First-principles data

We ran ωB97X on NaLiZnTe2 (P3m1) (+3% biaxial strain in the (0001) plane) and found that its theoretical band gap is 5.6 eV.

When the zinc titanium fluoride ZnTiF6 (Fm-3m) (at 12 GPa) is calculated with evGW0@r2SCAN, the theoretical band gap is 10.1 eV.

When the palladium selenide PdSe2 (Pa-3) (at 6 GPa) is calculated with SG4, the theoretical band gap is 0.0 eV. Experimentally, PdSe2 (layered pentagonal, Pbca) at ambient pressure has a band gap of 0.5 eV (optical transmission and reflection).

We ran SOGGA on the barium calcium ruthenium selenide Ba2CaRuSe6 (I4/m) (+2.4% biaxial strain in the (001) plane) and found that its theoretical band gap is 0.0 eV.

We ran TPSSh on the indium gallium aluminum nitride In2GaAlN4 (Imm2) (+2% biaxial strain in the (001) plane) and found that its theoretical band gap is 1.0 eV.

We ran optPBE-vdW on Zn2Ni12CuAg intermetallic (Cmmm) and found that its theoretical band gap is 0.0 eV.

We ran HSE06 hybrid DFT on K2Li2CuPdS4 (Cm) and found that its theoretical band gap is 0.0 eV.

We ran vdW-DF-cx on YIr2In intermetallic (P6_3/mmc) and found that its theoretical band gap is 0.0 eV.

When CeLaCd3Pb3 intermetallic (P-4m2) is calculated with r2SCAN meta-GGA, the theoretical band gap is 0.0 eV.

We ran GW (G₀W₀@PBE) on the scandium gallium aluminum nitride ScGaAlN3 (P3m1) (+3.6% shear strain between [0001] and [11-20]) and found that its theoretical band gap is 2.4 eV.

When the nickel copper silicide Ni5CuSi4 (P4/mmm) is calculated with vdW-DF-cx, the theoretical band gap is 0.0 eV.

We ran HSE06 hybrid DFT on Sr2AuAsO6 (C2/m) (+0.75% biaxial strain in the (010) plane) and found that its theoretical band gap is 3.2 eV.

We ran HSE06+D3 on hcp Ar (P6_3/mmc) and found that its theoretical band gap is 10.2 eV. Experimentally, Ar (solid, Fm-3m) has a band gap of 14.3 eV (solid, not at room temperature).

We ran HSE06 hybrid DFT on Rb2PbBr4 (C2/m) (on the lattice of Rb2PbI4) and found that its theoretical band gap is 3.5 eV.

When HfFeZn4 intermetallic (F-43m) is calculated with HSE06 hybrid DFT, the theoretical band gap is 0.2 eV.

When C14H18Br2At2N2 (P-1) (at 1.5 GPa) is calculated with r2SCAN0, the theoretical band gap is 4.1 eV.

When MgBePb2P4 (I-4) is calculated with HSE06 hybrid DFT, the theoretical band gap is 0.9 eV.

We ran DFT (PBEsol) on a sheet of ScGeBiTe4 and found that its theoretical band gap is 0.9 eV.

When Sc4GaC2Sb (P-6m2) is calculated with HSE06 hybrid DFT, the theoretical band gap is 0.0 eV.

When Ga3NAs2 (P3m1) is calculated with OFR2, the theoretical band gap is 0.0 eV.

We ran HSEsol on the hafnium zirconium nitride HfZr2N3 (P2_1/m) and found that its theoretical band gap is 0.0 eV.

We ran AM05 on the copper gallium antimonide Cu6GaSb (Pmm2) and found that its theoretical band gap is 0.0 eV.

We ran vdW-DF-C09 on Na2ZnGeTe4 (I-4) (on the lattice of Na2ZnSnTe4) and found that its theoretical band gap is 1.2 eV.

When NiPS3 (C2/m) (+2% uniaxial strain along [100]) is calculated with rev-vdW-DF2, the theoretical band gap is 0.3 eV. In the lab, unstrained NiPS3 (monoclinic, C2/m) shows an optical gap of 1.6 eV.

We ran r2SCAN meta-GGA on AuVF6 (R-3) and found that its theoretical band gap is 0.7 eV.

When SbPOCl8 (Pnma) is calculated with HSE06+D3(BJ), the theoretical band gap is 3.4 eV.

We ran MS-B86bl on the molybdenum iridium silicide MoIr5Si4 (P4/mmm) and found that its theoretical band gap is 0.0 eV.

When Ga5AlP2Sb4 (C2) (-1.6% biaxial strain in the (001) plane) is calculated with r2SCAN meta-GGA, the theoretical band gap is 0.9 eV.

We ran DFT-LDA on the nickel zinc arsenide NiZnAs (P4/nmm) and found that its theoretical band gap is 0.0 eV.

When KBi2NbS6 (C2/m) is calculated with HSE06 hybrid DFT, the theoretical band gap is 1.3 eV.

When K2SCl4I2 (I4/mmm) is calculated with HSE06 hybrid DFT, the theoretical band gap is 1.6 eV.

When the lead zinc oxide PbZn2O3 (Immm) is calculated with r2SCAN+D3(BJ), the theoretical band gap is 2.1 eV.